First-principles data

An isolated sheet of Sn2ZrPtS8 was studied in GGA-PBEsol, where its formation energy equals -0.7 eV per atom. Within MACE-MPA-0 (machine-learned potential), YNi2Ge2 (space group I4/mmm, tetragonal) is found to have a formation energy of -0.7 eV per atom. Ti2MoWS8 (space group Pm, monoclinic) was studied in rev-vdW-DF2, where its formation energy equals -1.2 eV per atom. Within PBE+D3(BJ), BiSbSeTe2 (space group R3m, rhombohedral) is found to have a formation energy of -0.2 eV per atom. A sheet of Al2BN3 was studied in PBE+D4, where its formation energy equals -0.9 eV per atom. Within PET-MAD-S 1.6 (machine-learned potential), Rb2CaZnBr6 (space group Fm-3m, cubic) is found to have a formation energy of -1.9 eV per atom. AgCuAs2S2 (space group Pmn2_1, orthorhombic) was studied in PET-OMAD-S (machine-learned potential), where its formation energy equals -0.1 eV per atom. Within GGA-PBEsol, InAlGa4As6 (space group P3m1) is found to have a formation energy of -0.3 eV per atom. Within GGA-PBEsol, Cd4SSeTe2 (space group Cm, monoclinic) is found to have a formation energy of -0.5 eV per atom. BaCuGaP2 (space group I-4m2, tetragonal) was studied in PET-OMAD-S (machine-learned potential), where its formation energy equals -0.6 eV per atom. HfSnS3Se (space group Cm) was studied in GGA-PBE (remark: doubtful: it includes the strain energy of another functional's geometry), where its formation energy equals -0.9 eV per atom. In the lab, NbC (Fm-3m) shows a formation enthalpy of -33 kcal/mol (NaCl type, 298 K). Within GGA-PBEsol, rock-salt NbC (space group Fm-3m) is found to have a formation energy of -0.6 eV per atom. Within GGA-PBE, WMoTe4 (space group Pmn2_1, orthorhombic) (remark: doubtful: it includes the strain energy of another functional's geometry) is found to have a formation energy of -0.1 eV per atom. rubidium hexafluorostannate(IV) (Rb2SnF6) (space group P-3m1, trigonal) was studied in PET-MAD-S 1.6 (machine-learned potential), where its formation energy equals -3.0 eV per atom. In the lab, HfTiO4 (orthorhombic alpha-PbO2 type, disordered, Pbcn) shows a formation enthalpy of -2034 kJ/mol (powder, 298 K, oxide-melt solution calorimetry with tabulated oxide enthalpies). Within GGA-PBE, hafnium titanate (HfTiO4) (space group P2/c, monoclinic) is found to have a formation energy of -3.2 eV per atom. Within GGA-PBE, Nb6Si2CN3 (space group Amm2, orthorhombic) is found to have a formation energy of -0.4 eV per atom. HgZn5S4Se2 (space group Cm, monoclinic) was studied in PW91 (remark: doubtful: it includes the strain energy of another functional's geometry), where its formation energy equals -0.6 eV per atom. Na4RuIrO6 (space group C2, monoclinic) was studied in MS2 (remark: doubtful: it includes the strain energy of another functional's geometry), where its formation energy equals -1.4 eV per atom. Within PBEsol+D3(BJ), MgZnF4 (space group I4_1md, tetragonal) (remark: doubtful: it includes the strain energy of another functional's geometry) is found to have a formation energy of -2.9 eV per atom. Within PET-OMat-S (machine-learned potential), Nb4FeSe8 (space group C2/m) (remark: doubtful: it includes the strain energy of another functional's geometry) is found to have a formation energy of -0.8 eV per atom. anti-K2NiF4-type Ca4Bi2O was studied in GGA-PBEsol, where its formation energy equals -1.6 eV per atom. Ta2NbMoCo12 (space group Imm2, orthorhombic) was studied in MACE-MPA-0 (machine-learned potential), where its formation energy equals -0.2 eV per atom. Within GGA-PBEsol, an isolated sheet of Sc4Se2TeS3 is found to have a formation energy of -1.7 eV per atom. Within GGA-PBE, Ba2SrZr3O9 (space group P-3m1, trigonal) is found to have a formation energy of -3.3 eV per atom. NiAg3 (space group Pm-3m, cubic) was studied in GGA-PBEsol, where its formation energy equals 0.2 eV per atom. Within r2SCAN meta-GGA, NaLaOSe (space group R3m, rhombohedral) (remark: doubtful: it includes the strain energy of another functional's geometry) is found to have a formation energy of -2.4 eV per atom. Within WC, InGa3Sb4 (space group P-43m, cubic) is found to have a formation energy of -0.1 eV per atom. Within PET-OMAD-S (machine-learned potential), In2SbGa6Al3P12 (space group C2, monoclinic) is found to have a formation energy of -0.3 eV per atom. Sc2TiN3 (space group Immm, orthorhombic) was studied in BLYP (remark: doubtful: it includes the strain energy of another functional's geometry), where its formation energy equals -2.1 eV per atom. Cd3MgZn4S5Se3 (space group Cm, monoclinic) was studied in GGA-PBE, where its formation energy equals -0.8 eV per atom. TaNb2N3 (space group Cm) was studied in GGA-PBE (remark: doubtful: it includes the strain energy of another functional's geometry), where its formation energy equals -1.2 eV per atom. Within r2SCAN meta-GGA, Ca2MoWO8 (space group I-4, tetragonal) (remark: doubtful: it includes the strain energy of another functional's geometry) is found to have a formation energy of -2.8 eV per atom.